Calculated properties

With r2SCAN+D3(BJ)-ATM, we obtain for the strontium calcium oxide SrCa3O4 (space group Pm-3m) ((001) biaxial strain, ε = +1%) a volume of 15 Å³ per atom.
With SCAN+rVV10, we obtain for Be2SeTe (space group I-42d) (remark: doubtful) a conduction-band effective mass of 0.34 m_0.
Calculations on the gallium aluminum nitride GaAl2N3 (space group I4/mmm) ((001) biaxial strain, ε = -2.4%) with HSE06+BSE yield an index of refraction n at a wavelength of 589 nm accounting for electron-hole attraction of 2.335. Measurements on GaAl2N3 (alloy, P63mc) find a refractive index of 2.174 (film, in the basal plane, prism coupling at 632.8 nm).
With OFR2, we obtain for the thallium thorium tin sulfide Tl2ThSnS4 (space group P2/m) a volume of 27 Å³ per atom.
Calculations on Rh3AsP (space group I2_12_12_1) ((100) biaxial strain, ε = +2.4%) with HISS yield a volume of 14 Å³ per atom.
Calculations on the barium strontium oxide Ba2SrO3 (space group Immm) (+3% axial strain along [010] at fixed cross-section) with DD-r2SCANH yield a calculated minimum vertical band gap of 4.890 eV.
With r2SCAN, we obtain for AlBN2 (space group R3m) (under 10 GPa pressure) (remark: doubtful) a lattice thermal conductivity parallel to c (300 K) of 48.35 W/mK.
With r2SCAN+SOC, we obtain for intermetallic La2Ir (space group Pnnm) a volume of 34 Å³ per atom.
With rVV10+SOC, we obtain for intermetallic AgNi7 (space group P4/mmm) a near-Fermi-level density of states (DOS, window half-width ≈ 0.2 eV) of 1.478 states/eV per atom, a highest spin moment of any atom of 0.634 μ_B and a maximum magnitude of the site-projected orbital moment of 0.050 μ_B.
With HISS, we obtain for tau-manganese aluminum (-1% uniaxial strain parallel to [100]) a calculated energy gap of 0.0 eV.
Calculations on the francium rubidium hydride Fr2RbH3 (space group I4/mmm) with r2SCAN (remark: without LO-TO splitting) yield a highest-frequency Γ mode without LO–TO splitting of 634 1/cm.
With rVV10, we obtain for Ti2Pt2S3Se5 (space group Pm) (+1.5% uniaxial strain parallel to [001]) a near-Fermi-level density of states (DOS, window half-width ≈ 0.4 eV) of 0.300 states/eV per atom, a strain energy of 0.375 meV atom⁻¹ and a uniaxial stress (tension positive) of 0.406 GPa.
With r2SCAN+SOC, we obtain for intermetallic Cd4Bi (space group P-3m1) (at the lattice parameters of In4Bi) a near-Fermi-level density of states (DOS, window half-width ≈ 0.2 eV) of 0.420 states/eV per atom.
With rVV10, we obtain for TiS2 (space group R3m) (remark: without LO-TO splitting) a highest-frequency Γ mode without LO–TO splitting of 364 1/cm.
Calculations on the cesium rubidium nickel oxide CsRb3Ni2O4 (space group Amm2) with PBEsol yield a volume of 23 Å³ per atom.
Calculations on MgCd4Se2Te3 (space group R3m) (at 2 GPa) with PBEsol (remark: without LO-TO splitting) yield a highest-frequency Γ mode without LO–TO splitting of 288 1/cm.